First-principles data

crystal & symmetry & case & measured & theory & result \\
\hline
PbBr$_{2}$ & Cmce, #64 & biaxially strained by -1% in the (001) plane & unstrained PbBr2 (Pnma): density 6.66 g/cm³ & rev-vdW-DF2 & lattice parameter a 4.415 Å; unit-cell parameter b 7.446 Å; unit-cell edge length c 13.07 Å; density 5.671 g/cm³; mean nearest-neighbour (NN) spacing 3.045 Å; distance from bromine to the closest atom in its first coordination shell 3.045 Å \\
lanarkite-type MoPb$_{2}$O$_{5}$ & - & under uniaxial strain of -1% in the [010] direction & MoPb2O5 (C2/m): a = 14.222, b = 5.785, c = 7.326 Å (single crystal, single-crystal X-ray diffraction, on the paper's own axes); unstrained MoPb2O5 (C2/m): density 7.1 g/cm³ (single crystal) & r²SCAN & lattice parameter a 14.30 Å; unit-cell parameter b 5.763 Å; unit-cell edge length c 7.366 Å; density 7.038 g/cm³; mean nearest-neighbour (NN) spacing 1.974 Å; distance from oxygen to the closest atom in its first coordination shell 1.766 Å \\
Al$_{2}$Mo & Cmmm, #65 & - & - & r²SCAN & lattice parameter a 4.093 Å; unit-cell parameter b 12.04 Å; unit-cell edge length c 3.653 Å; density 5.530 g/cm³; mean nearest-neighbour (NN) spacing 2.612 Å \\
ZnNiLa$_{2}$S$_{6}$ & R-3, #148 & biaxially strained by +3% in the (0001) plane & - & GGA-PBE & lattice parameter a 7.126 Å; unit-cell edge length c 13.99 Å; density 4.813 g/cm³; mean nearest-neighbour (NN) spacing 2.488 Å; distance from nickel to the closest atom in its first coordination shell 2.356 Å; maximum distance from Ni to its first-shell neighbors 2.356 Å \\
BiMg$_{3}$PAs$_{2}$ & P-6m2, #187 & P = 2 GPa & - & GGA-PBEsol & lattice parameter a 4.578 Å; unit-cell edge length c 10.78 Å; density 3.928 g/cm³; mean nearest-neighbour (NN) spacing 2.549 Å; distance from phosphorus to the closest atom in its first coordination shell 2.634 Å; maximum distance from P to its first-shell neighbors 2.643 Å \\
Ti6GaBSb & P-6 & +0.5% uniaxial strain along [0001] & - & GGA-PBE & lattice parameter a 6.993 Å; unit-cell edge length c 3.423 Å; density 5.607 g/cm³; mean nearest-neighbour (NN) spacing 2.547 Å; distance from gallium to the closest atom in its first coordination shell 2.737 Å; maximum distance from Ga to its first-shell neighbors 2.747 Å \\
ZnCd$_{3}$S$_{3}$Se & R3m, #160 & - & - & GGA-PBEsol & lattice parameter a 8.148 Å; unit-cell edge length c 10.04 Å; density 4.986 g/cm³; mean nearest-neighbour (NN) spacing 2.423 Å \\
Zn$_{2}$PH & P-6m2, #187 & P = 6 GPa & - & r²SCAN & lattice parameter a 3.887 Å; unit-cell edge length c 4.560 Å; density 4.529 g/cm³; mean nearest-neighbour (NN) spacing 2.244 Å; distance from phosphorus to the closest atom in its first coordination shell 2.244 Å; maximum distance from P to its first-shell neighbors 2.280 Å \\